Crystal	Space group	Functional	Result	experiment
Ce4BiO4I	P4/mmm, no. 123	HSE06	calculated band gap 0.0 eV	-
La2Mn2AlGe3	I-4m2, no. 119	r2SCAN	largest atomic moment 3.78 μB; magnetisation 0.00 T; size of the spin polarisation at Fermi level 11 %; lead of parallel spins over the best other order -117 meV per magnetic atom	-
Li2TiO3 (lithium metatitanate)	Cmc2_1, no. 36	PBE	net magnetic moment 0.0 μB/atom	-
EuAuCl	Pnma, no. 62	PBE	formation energy -1.4 eV/atom	-
SrAgP	P6_3/mmc, no. 194	HSEsol	volume 23 Å³/atom	volume = 23.09 Å³/atom (diffraction)
LiLaTe2	P3m1, no. 156	r2SCAN	calculated band gap 2.1 eV	-
CsCo5S4	C2/m, no. 12	r2SCAN	formation energy -0.5 eV/atom	-
BaSrCaWO6	Cm, no. 8	r2SCAN	density 6.29 g/cm³; energy above competing phases 13 meV/atom; cohesive energy 6.14 eV/atom	-